Computed values

formula; symmetry; system; theory; remark; calculated band gap [eV]; measured
orthorhombic Ti4Sn3SrO12; Amm2, #38; uniaxial [010] strain of -1.5%; HSE06; -; 2.4; -
tetragonal Pt4Fe3Si; I4/mmm, #139; -; PBEsol+DMFT; -; 0.0; -
monoclinic HgZn2Se2Te; Cm, #8; lattice fixed to that of Cd2HgSe2Te; HSE06; -; 0.7; -
FeAg12In3; P4/mmm; -; r²SCAN; -; 0.0; -
tetragonal NiLa3N3; P4/mmm, #123; -; HSE06; -; 0.0; -
Hf2TaMoS8; P3m1; -; HSE06; -; 0.0; -
rhombohedral Au2Cu2AgPd3; R3m, #160; lattice fixed to that of Ni3AgCu2Au2; HSE06; -; 0.0; -
cubic Ba4SO3; P-43m, #215; -; HSE06; -; 3.6; -
tetragonal InAg2AsSe4; I-4, #82; -; LDA; -; 0.6; -
tetragonal silver thiophosphate; I-42m, #121; (001)-plane biaxial strain: -2%; SCAN+rVV10; -; 1.4; unstrained Ag3PS4 (Pmn21): band gap 2.43 eV (powder, diffuse reflectance)
triclinic IAtCl2; P-1, #2; pressurized to 1.5 GPa; ωB97X; -; 5.2; -
tetragonal OCl2; I4_1/amd, #141; pressurized to 0.5 GPa; HSEsol; -; 3.0; -
tetragonal ordered Hf0.5Zr0.5Pt6In; I4/mmm, #139; (110)-plane biaxial strain: +3%; r²SCAN; -; 0.0; -
monoclinic Y4PSe2Te; P2/m, #10; -; r²SCAN; -; 0.0; -
trigonal Al2Co3Mn; P-3m1, #164; uniaxial [0001] strain of -1.5%; PBEsol; -; 0.0; -
monoclinic AlNiLa; C2/m, #12; shear strain of +3.38% between the [010] and [100] directions; HISS+SOC; -; 0.0; unstrained AlNiLa (phase not stated): band gap 0 eV (a metal, no gap)
trigonal ordered Ga0.75Al0.25Te0.25Se0.75; P3m1, #156; (0001)-plane biaxial strain: +0.5%; r2SCANh; -; 1.4; -
triclinic BiSr2SbO2S3; P1, #1; -; HSE06; -; 1.9; -
monoclinic MoNb2HfC4; C2/m, #12; uniaxial [001] strain of +1.5%; HSE06; -; 0.0; -
InB3N2Sb2; Pmm2; on the lattice of InB3N2As2; r2SCAN+rVV10; doubtful: the gap is so narrow that the bands may be crossed or inverted; 0.1; -
monoclinic C6H8N2O2; P2_1/c, #14; pressurized to 1.5 GPa; HSE06+D3(BJ); -; 3.1; -
monoclinic RhTeCl; C2/m, #12; -; LC-ωPBE; -; 6.2; band gap 0.7 eV (295 K, transmission EELS excitation onset)
MoF6; R-3; -; LDA; -; 4.2; -
HfSeCl2; R3m; -; HSE06; -; 2.4; -
Bi2GeO5; Cmc21; -2% biaxial strain in the (100) plane; HSE06; -; 3.9; Bi2GeO5 (orthorhombic, Cmc21): optical gap 3.35 eV (powder, nanostructure, from absorption edge near 370 nm, nanosheet microflowers, UV-vis diffuse reflectance)
trigonal SnCuNi3Ca2Si; P3m1, #156; -; LDA; -; 0.0; -
V2IrNi2Si4; P3m1; -; AM05+SOC; -; 0.0; -
Y5ScSb6; C2/m; -; PBEsol; -; 0.0; -
orthorhombic Al8SiCN4S2; Amm2, #38; -; HSE06; -; 0.0; -
orthorhombic strontium orthostannate; Cmce, #64; -; B3PW91; -; 4.9; optical gap 4.6 eV (roughly, at an unstated temperature, by optical absorption)
cubic MnUBa2S6; Fm-3m, #225; uniaxial [110] strain of +1%; TASK; doubtful: the run may have ended in a false, metastable or unconverged electronic or spin state; 0.5; -
Cs2LiCrH6; P-3m1; spins alternating (0001) planes; LDA+SOC; -; 1.8; -